tin chloride (SnCl4) [P2/c, No. 13] was studied in PBE+D3(BJ), where its electron effective mass equals 0.76 electron masses.
Within vdW-DF-C09, GaBP2 [P3m1] is found to have a hole mass (harmonic mean over directions) of 0.315 m_e.
Mg4GeSiO8 [F-43m] (on the lattice of Mg4SnSiO8) was studied in PBE0, where its calculated band gap equals 6.0 eV.
potassium lanthanum titanium oxide (KLaTi2O6) [P4/mmm, No. 123] was studied in PBEsol, where its calculated smallest direct gap equals 2.066 eV.
Within PBE0, GeTiO4 [Cmmm, No. 65] is found to have a calculated smallest direct gap of 3.510 eV.
Ag2Ta2P3Cl3 [Amm2, No. 38] was studied in PBE, where its density of states within about 0.2 eV of the Fermi level equals 0.493 states/eV per atom.
zirconium tin oxide (ZrSnO4) [Cmmm, No. 65] (in the unit cell of GeSnO4) was studied in PBEsol (remark: without LO-TO splitting), where its highest zone-center phonon equals 937 cm⁻¹.
Within LDA, ReIrCu2N6 [R-3] (at 8 GPa) is found to have a density of states within about 0.2 eV of the Fermi level of 0.555 states/eV per atom.
zirconium molybdenum nitride (ZrMoN2) [Pmm2, No. 25] was studied in SevenNet-0 (machine-learned potential), where its volume equals 11 Å³ per atom.
Within PET-MAD-S 1.6 (machine-learned potential), anatase TiO2 (ε_[001] = +1.2%, uniaxial) is found to have a lowest optical phonon at the zone centre (negative if imaginary) of 120.4 cm⁻¹.
Experimentally, unstrained HgS (P3121) has a band gap of 2.0 eV (red form). alpha-HgS (-2.25% (10-10) biaxial strain) was studied in HSE06@PBE, where its calculated smallest direct gap equals 1.887 eV.
ordered Zr0.5Ti0.5H [Pmmm, No. 47] (+2% (010) biaxial strain) was studied in PBE, where its lattice constant a equals 3.130 Å, its lattice constant b equals 3.098 Å, its lattice constant c equals 4.895 Å, its density equals 4.936 g/cm³, its mean distance to the nearest neighbour equals 1.948 Å and its shortest distance from Ti to its first shell of neighbours equals 1.913 Å.
cobalt platinum silicide (CoPtSi2) [P4mm, No. 99] was studied in PET-OMat-S (machine-learned potential), where its shear modulus (Hill average) equals 66.79 GPa, its Young's modulus (Hill average) equals 179.4 GPa, its Poisson's ratio (Hill average) equals 0.343, its longitudinal speed of sound in a polycrystal equals 5.328 km/s, its transverse speed of sound in a polycrystal equals 2.604 km/s and its elastic Debye temperature equals 369.6 K.
LuMn4Al8 intermetallic [I4/mmm, No. 139] (at a pressure of 4 GPa) was studied in optB86b-vdW, where its calculated band gap equals 0.0 eV.
Within r²SCAN, AlIn3P2As2 [Pm, No. 6] (remark: doubtful: it includes the strain energy of another functional's geometry) is found to have a formation energy of -0.4 eV per atom.
Within PBE+D3, BiSb3Te6 [R3m] is found to have a formation energy of -0.2 eV per atom.
Within PET-OMat-S (machine-learned potential), ordered Ta0.25Nb0.75P [Cc, No. 9] (ordered, space group Cc, 38% unlike pairs) is found to have an energy relative to the C2 order of -0.336 meV/atom.
Within PBEsol, Co3NiSiSn [P3m1, No. 156] is found to have a formation energy of -0.2 eV per atom.
Within PBE, tungsten iron boride (WFeB) [Pnma, No. 62] is found to have a magnetic moment of 0.0 μB per atom.
Within LAK, AgInSeS [I2_12_12_1, No. 24] is found to have a hole mass (harmonic mean over directions) of 0.408 m_e.
manganese gallium aluminum germanide (Mn2GaAlGe2) [P4mm, No. 99] (-1.6% (110) biaxial strain) was studied in LDA, where its density of states at the Fermi level equals 0.839 states/eV per atom, its spin polarisation near the Fermi level equals -71.78 % and its largest spin moment on one atom equals 1.521 μB.
In experiments on unstrained AgGaO2 (α, R-3m), the band gap is 2.4 eV. Within PBE, AgGaO2 [P63/mmc] (on the lattice of AgAlO2) is found to have a calculated band gap of 1.0 eV.
In experiments on HfC (Fm-3m), the bulk modulus is 243 GPa (rock salt, single crystal, from measured single-crystal elastic constants). rock-salt HfC [Fm-3m] was studied in r²SCAN, where its bulk modulus equals 253 GPa.
Experimentally, unstrained MnTe (Fm-3m) has a volume of 26.73 Å³/atom (diffraction). manganese telluride (MnTe) [P6_3/mmc, No. 194] (-1% (0001) biaxial strain) was studied in CHGNet 0.3.0 (machine-learned potential), where its volume equals 23 Å³ per atom.
indium aluminum arsenide (In2AlAs3) [I-4m2, No. 119] was studied in PET-OMat-S (machine-learned potential), where its shear modulus (Hill average) equals 29.09 GPa, its Young's modulus (Hill average) equals 73.94 GPa, its elastic constant C11 equals 99.18 GPa, its elastic constant C12 equals 22.98 GPa, its elastic constant C13 equals 40.67 GPa and its elastic constant C33 equals 77.31 GPa.
Within PBEsol, B2 RuSi ([001]–[110] shear strain: +2.4%) (remark: without LO-TO splitting) is found to have a highest zone-center phonon of 270 cm⁻¹.
lanthanum bismuth aluminum oxide (LaBiAl2O6) [I-42m, No. 121] was studied in PBE, where its volume equals 11 Å³ per atom.
SnCdSeTe [R3m, No. 160] was studied in rVV10, where its volume equals 29 Å³ per atom.
Within MACE-MPA-0 (machine-learned potential), ordered Hf0.25Zr0.75S2 [Cmmm, No. 65] (remark: doubtful: it relaxed to a cell whose proportions differ from the given one's by over 8%) is found to have a volume of 20 Å³ per atom.
Within LDA, Ga4Te2SeS [P3m1, No. 156] is found to have a shear modulus (Hill average) of 16.91 GPa, a Young's modulus (Hill average) of 43.03 GPa, an elastic constant C11 of 88.29 GPa, an elastic constant C12 of 26.64 GPa and an elastic constant C13 of 15.44 GPa.
Within PBEsol, ordered Mg0.5Cd0.5Te [R3m, No. 160] (+0.75% (0001) biaxial strain) (remark: doubtful) is found to have a mean electronic relative permittivity of 7.059 and a long-wavelength refractive index (mean over directions) of 2.657.
Within PBE, BaHfNCl [R3m, No. 160] is found to have a density of 7.419 g/cm³, a mean distance to the nearest neighbour of 2.528 Å, a lattice constant a of 3.584 Å, a lattice constant c of 22.05 Å and a mean distance from the N site to its 3 nearest neighbours of 2.164 Å.